DFT results

Compound; Space group; experiment; Theory; Remark; Result
Ta4NbW5; No. 123; -; GGA-PBEsol; -; "elastic constant C33 386.6 GPa; elastic constant C44 73.84 GPa; Voigt-Reuss-Hill Poisson ratio ν_VRH 0.360; aggregate compressional wave velocity VP 4.596 km/s; transverse elastic wave velocity in the polycrystal 2.151 km/s; θD from the mean sound velocity 283.3 K"
Co2Ni3Si10; No. 139; -; GGA-PBEsol; -; "elastic constant C33 246.1 GPa; elastic constant C44 110.2 GPa; Voigt-Reuss-Hill Poisson ratio ν_VRH 0.304"
Sc4SiPS2; No. 119; -; GGA-PBEsol; -; "elastic constant C33 230.1 GPa; elastic constant C44 48.43 GPa; Voigt-Reuss-Hill Poisson ratio ν_VRH 0.227; aggregate compressional wave velocity VP 7.336 km/s; transverse elastic wave velocity in the polycrystal 4.360 km/s; θD from the mean sound velocity 548.6 K"
Hf2TaGe2; No. 127; -; GGA-PBEsol; -; "elastic constant C33 238.0 GPa; elastic constant C44 124.1 GPa; Voigt-Reuss-Hill Poisson ratio ν_VRH 0.245; aggregate compressional wave velocity VP 4.875 km/s; transverse elastic wave velocity in the polycrystal 2.834 km/s; θD from the mean sound velocity 359.9 K"
C40 tantalum disilicide; -; C33 467.7 GPa (resonant ultrasound spectroscopy), C44 143.7 GPa (295 K, resonant ultrasound spectroscopy), Poisson's ratio 0.1892 (single crystal, resonant ultrasound spectroscopy), Debye temperature 465 K (calorimetric, low-temperature specific heat); r²SCAN; -; "elastic constant C33 494.1 GPa; elastic constant C44 148.6 GPa; Voigt-Reuss-Hill Poisson ratio ν_VRH 0.189; aggregate compressional wave velocity VP 6.647 km/s; transverse elastic wave velocity in the polycrystal 4.119 km/s; θD from the mean sound velocity 555.6 K"
MgYPd4Sn2; R-3m; -; GGA-PBEsol; -; "elastic constant C33 140.9 GPa; elastic constant C44 33.48 GPa; Voigt-Reuss-Hill Poisson ratio ν_VRH 0.369; aggregate compressional wave velocity VP 4.288 km/s; transverse elastic wave velocity in the polycrystal 1.951 km/s; θD from the mean sound velocity 251.2 K"
NaFeP; No. 129; -; GGA-PBEsol; -; "elastic constant C33 47.06 GPa; elastic constant C44 33.34 GPa; Voigt-Reuss-Hill Poisson ratio ν_VRH 0.194; aggregate compressional wave velocity VP 5.365 km/s; transverse elastic wave velocity in the polycrystal 3.307 km/s; θD from the mean sound velocity 433.7 K"
Li6AgPdGa4Al6; P-62m; -; GGA-PBEsol; -; "elastic constant C33 107.6 GPa; elastic constant C44 19.54 GPa; maximum zone-centre vibrational frequency of the computational cell 376.6 cm^-1; formation energy referenced to the P-62m phases of Li3PdGa2Al3 and Li3AgGa2Al3 0.273 meV per atom; Voigt-Reuss-Hill Poisson ratio ν_VRH 0.273; aggregate compressional wave velocity VP 5.238 km/s"
ZrCuGe; No. 139; -; HISS; -; "elastic constant C33 274.9 GPa; elastic constant C44 81.82 GPa; Voigt-Reuss-Hill Poisson ratio ν_VRH 0.227"
In2GaTe3; No. 139; -; GGA-PBEsol; -; "elastic constant C33 105.3 GPa; elastic constant C44 15.14 GPa; Voigt-Reuss-Hill Poisson ratio ν_VRH 0.325; aggregate compressional wave velocity VP 3.383 km/s; transverse elastic wave velocity in the polycrystal 1.724 km/s; θD from the mean sound velocity 190.5 K"
Cs2AlH5; No. 123; -; r²SCAN; -; "elastic constant C33 49.32 GPa; elastic constant C44 19.49 GPa; Voigt-Reuss-Hill Poisson ratio ν_VRH 0.198; aggregate compressional wave velocity VP 3.537 km/s; transverse elastic wave velocity in the polycrystal 2.169 km/s; θD from the mean sound velocity 263.1 K"
Y3Au2Ag3; No. 189; -; GGA-PBEsol; -; "elastic constant C33 111.5 GPa; elastic constant C44 38.00 GPa; Voigt-Reuss-Hill Poisson ratio ν_VRH 0.328; aggregate compressional wave velocity VP 3.743 km/s; transverse elastic wave velocity in the polycrystal 1.893 km/s; θD from the mean sound velocity 225.9 K"
SrCaNi4Sn2; No. 187; -; GGA-PBEsol; -; "elastic constant C33 85.16 GPa; elastic constant C44 17.74 GPa; Voigt-Reuss-Hill Poisson ratio ν_VRH 0.291"
YNiSiN; No. 129; -; GGA-PBEsol; -; "elastic constant C33 336.9 GPa; elastic constant C44 102.0 GPa; Voigt-Reuss-Hill Poisson ratio ν_VRH 0.287; aggregate compressional wave velocity VP 6.785 km/s; transverse elastic wave velocity in the polycrystal 3.706 km/s; θD from the mean sound velocity 519.3 K"
Ta5CN4; P-6m2; -; HSE; -; "elastic constant C33 902.0 GPa; elastic constant C44 230.6 GPa; Voigt-Reuss-Hill Poisson ratio ν_VRH 0.207"
Ba2Pd6GaAl; No. 148; -; GGA-PBEsol; -; "elastic constant C33 115.0 GPa; elastic constant C44 12.72 GPa; Voigt-Reuss-Hill Poisson ratio ν_VRH 0.370; aggregate compressional wave velocity VP 3.642 km/s; transverse elastic wave velocity in the polycrystal 1.654 km/s; θD from the mean sound velocity 201.9 K"
Ca4Pt2Pd; No. 166; -; GGA-PBEsol; -; "elastic constant C33 87.07 GPa; elastic constant C44 30.08 GPa; Voigt-Reuss-Hill Poisson ratio ν_VRH 0.306; aggregate compressional wave velocity VP 3.717 km/s; transverse elastic wave velocity in the polycrystal 1.966 km/s; θD from the mean sound velocity 229.4 K"
Ti2In; No. 194; -; GGA-PBEsol; -; "elastic constant C33 230.2 GPa; elastic constant C44 50.82 GPa; Voigt-Reuss-Hill Poisson ratio ν_VRH 0.300; aggregate compressional wave velocity VP 5.365 km/s; transverse elastic wave velocity in the polycrystal 2.868 km/s; θD from the mean sound velocity 364.6 K"
Mg3La3AuIn2; No. 189; -; GGA-PBEsol; -; "elastic constant C33 77.92 GPa; elastic constant C44 39.15 GPa; Voigt-Reuss-Hill Poisson ratio ν_VRH 0.308; aggregate compressional wave velocity VP 3.599 km/s; transverse elastic wave velocity in the polycrystal 1.895 km/s; θD from the mean sound velocity 211.4 K"
SrAu2AgZn2; No. 164; -; GGA-PBEsol; -; "elastic constant C33 71.59 GPa; elastic constant C44 26.39 GPa; Voigt-Reuss-Hill Poisson ratio ν_VRH 0.330; aggregate compressional wave velocity VP 3.305 km/s; transverse elastic wave velocity in the polycrystal 1.665 km/s; θD from the mean sound velocity 204.6 K"
Nb2CSi; P63/mmc; -; GGA-PBEsol; -; "elastic constant C33 334.4 GPa; elastic constant C44 198.6 GPa; Voigt-Reuss-Hill Poisson ratio ν_VRH 0.274; aggregate compressional wave velocity VP 7.423 km/s; transverse elastic wave velocity in the polycrystal 4.143 km/s; θD from the mean sound velocity 574.8 K"
ZrTiAs2; P63mc; -; GGA-PBEsol; -; "elastic constant C33 215.7 GPa; elastic constant C44 123.3 GPa; Voigt-Reuss-Hill Poisson ratio ν_VRH 0.260; aggregate compressional wave velocity VP 5.896 km/s; transverse elastic wave velocity in the polycrystal 3.356 km/s; θD from the mean sound velocity 421.4 K"
Ba5Mg4In4; No. 12; -; GGA-PBEsol; doubtful: it relaxed to a cell whose proportions differ from the given one's by over 8%; "elastic constant C33 46.12 GPa; elastic constant C44 16.78 GPa; Voigt-Reuss-Hill Poisson ratio ν_VRH 0.370"
Rh2Pt7; No. 162; -; GGA-PBEsol; -; "elastic constant C33 429.3 GPa; elastic constant C44 84.17 GPa; Voigt-Reuss-Hill Poisson ratio ν_VRH 0.360; aggregate compressional wave velocity VP 4.557 km/s; transverse elastic wave velocity in the polycrystal 2.129 km/s; θD from the mean sound velocity 291.4 K"
Ti3NbCo2; No. 123; -; r²SCAN; -; "elastic constant C33 199.4 GPa; elastic constant C44 69.56 GPa; Voigt-Reuss-Hill Poisson ratio ν_VRH 0.359; aggregate compressional wave velocity VP 5.954 km/s; transverse elastic wave velocity in the polycrystal 2.789 km/s; θD from the mean sound velocity 384.2 K"
LaPtGa3; No. 107; -; GGA-PBEsol; -; "elastic constant C33 151.1 GPa; elastic constant C44 44.03 GPa; Voigt-Reuss-Hill Poisson ratio ν_VRH 0.325; aggregate compressional wave velocity VP 4.067 km/s; transverse elastic wave velocity in the polycrystal 2.071 km/s; θD from the mean sound velocity 256.1 K"
LaTa2Ir2; No. 139; -; HSEsol; -; "elastic constant C33 223.6 GPa; elastic constant C44 54.64 GPa; Voigt-Reuss-Hill Poisson ratio ν_VRH 0.338"
Hf3Zr3FeBi2; No. 189; -; HSE; -; "elastic constant C33 187.9 GPa; elastic constant C44 91.58 GPa; Voigt-Reuss-Hill Poisson ratio ν_VRH 0.260"
NbPdSi; No. 189; -; GGA-PBEsol; -; "elastic constant C33 293.4 GPa; elastic constant C44 129.7 GPa; Voigt-Reuss-Hill Poisson ratio ν_VRH 0.290; aggregate compressional wave velocity VP 6.433 km/s; transverse elastic wave velocity in the polycrystal 3.501 km/s; θD from the mean sound velocity 472.8 K"
Mg2ZnCdS3Se; No. 123; -; AM05; -; "elastic constant C33 150.0 GPa; elastic constant C44 41.15 GPa; Voigt-Reuss-Hill Poisson ratio ν_VRH 0.246; aggregate compressional wave velocity VP 5.570 km/s; transverse elastic wave velocity in the polycrystal 3.231 km/s; θD from the mean sound velocity 401.0 K"
NaLi3B4C4; P-6m2; -; GAM; -; "elastic constant C33 200.7 GPa; elastic constant C44 32.69 GPa; maximum zone-centre vibrational frequency of the computational cell 1165 cm^-1; formation energy referenced to the P-6m2 phases of NaBC and LiBC 30.87 meV per atom; Voigt-Reuss-Hill Poisson ratio ν_VRH 0.198"
IrPd2AgO6; No. 146; -; GGA-PBEsol; -; "elastic constant C33 167.5 GPa; elastic constant C44 11.39 GPa; Voigt-Reuss-Hill Poisson ratio ν_VRH 0.441; aggregate compressional wave velocity VP 4.682 km/s; transverse elastic wave velocity in the polycrystal 1.527 km/s; θD from the mean sound velocity 228.5 K"